{"formula": "K2AuAsS4", "sg": "P2_1/m, no. 11", "xc": "r2SCAN+rVV10", "volume [Å³ per atom]": 26.2}
{"formula": "B2 AgZn", "xc": "r²SCAN", "formation energy [eV per atom]": -0.03, "observed": "formation enthalpy -13 kJ/mol"}
{"formula": "Ti3AlB2 (titanium aluminum boride)", "sg": "Pmmm, no. 47", "xc": "r²SCAN", "volume [Å³ per atom]": 12.4}
{"formula": "LiCuF4 (lithium copper fluoride)", "sg": "P2_1/c, no. 14", "xc": "r²SCAN", "density [g/cm³]": 3.69, "energy above competing phases [meV/atom]": 56, "cohesive energy [eV/atom]": 3.63}
{"formula": "GdGaCl (gadolinium gallium chloride)", "sg": "P-3m1, no. 164", "xc": "r2SCAN+rVV10", "density [g/cm³]": 5.96, "energy above competing phases [meV/atom]": -2, "cohesive energy [eV/atom]": 4.49, "states at Fermi level [per eV per atom]": 0.08}
{"formula": "2H-silver aluminum oxide", "xc": "r2SCAN+rVV10, under hydrostatic pressure", "bulk modulus under hydrostatic pressure [GPa]": 177}
{"formula": "CuZn2GaS4", "sg": "I-4", "xc": "r²SCAN", "volume [Å³ per atom]": 19.1, "observed": "CuZn2GaS4 (I-42m): volume 19.03 Å³/atom (299 K, diffraction)"}
{"formula": "Ge2O3(OH)Cl", "sg": "P1", "xc": "r2SCAN+D4", "calculated band gap [eV]": 4.57}
{"formula": "V-Pt compound V2Pt", "sg": "Cmcm, no. 63", "xc": "GGA-PBE", "density [g/cm³]": 11.62, "energy above competing phases [meV/atom]": 110, "cohesive energy [eV/atom]": 5.80, "states at Fermi level [per eV per atom]": 1.16}
{"formula": "Mn-Be compound MnBe", "sg": "P6_3mc, no. 186", "xc": "r²SCAN", "calculated band gap [eV]": 0.00}
{"formula": "half-Heusler LiInSn", "sg": "F-43m, no. 216", "xc": "r²SCAN", "density [g/cm³]": 5.26, "cohesive energy [eV/atom]": 2.71, "states at Fermi level [per eV per atom]": 0.02}
{"formula": "ErYbVO4", "sg": "P-421m", "xc": "r2SCAN+U", "remark": "4f moments left out; the magnetic order is undecided", "net magnetic moment [μB per atom]": 0.29}
{"formula": "RbCu2Br3 (rubidium copper bromide)", "sg": "Cmcm, no. 63", "xc": "r2SCAN+rVV10", "formation energy [eV per atom]": -0.90}
{"formula": "ZrCl2", "sg": "Pnma", "xc": "GGA-PBE", "calculated band gap [eV]": 0.53}
{"formula": "ordered ZrW0.5Mo1.5", "sg": "R-3m, no. 166", "xc": "r²SCAN", "calculated band gap [eV]": 0.00}
{"formula": "Eu4As2O", "sg": "I4/mmm", "xc": "r2SCAN+U, with Eu²⁺ and U = 5 eV", "position of the lowest empty 4f level by r2SCAN+U [eV]": 8.9, "position of the highest filled 4f level by r2SCAN+U [eV]": -1.1}
{"formula": "ordered Ta1.5Nb0.5B2S", "sg": "P3m1, no. 156", "xc": "r2SCAN+rVV10", "formation energy [eV per atom]": -0.92}
{"formula": "LiLuMgTe3", "sg": "R3m", "xc": "HSE", "calculated least direct gap [eV]": 2.81}
{"formula": "Be2MnO4 (beryllium manganese oxide)", "sg": "Cmmm, no. 65", "xc": "r2SCAN+U", "bulk modulus [GPa]": 229}
{"formula": "La4C (lanthanum carbide)", "sg": "Pm-3m, no. 221", "xc": "r²SCAN", "density [g/cm³]": 6.06, "energy above competing phases [meV/atom]": 174, "cohesive energy [eV/atom]": 4.63, "states at Fermi level [per eV per atom]": 1.10}
{"formula": "Zr-Fe-Ni compound Zr2FeNi3", "sg": "R-3m, no. 166", "xc": "r²SCAN", "largest atomic moment [μB]": 2.76, "magnetisation [T]": 0.35, "size of the spin polarisation at Fermi level [%]": 10, "lead of parallel spins over the best other order [meV per magnetic atom]": 9}
{"formula": "Tl3MoCl5 (thallium molybdenum chloride)", "sg": "P2_1/m, no. 11", "xc": "r2SCAN+U+rVV10", "largest atomic moment [μB]": 2.65, "magnetisation [T]": 0.00, "lead of parallel spins over the best other order [meV per magnetic atom]": -106}
{"formula": "Rb2MnVO4 (rubidium manganese vanadium oxide)", "sg": "I-4, no. 82", "xc": "r²SCAN", "largest atomic moment [μB]": 3.85, "magnetisation [T]": 0.34, "lead of parallel spins over the best other order [meV per magnetic atom]": -24.4}
{"formula": "CsGdZnSe3 (cesium gadolinium zinc selenide)", "sg": "Cmcm, no. 63", "xc": "r2SCAN+rVV10", "bulk modulus [GPa]": 28}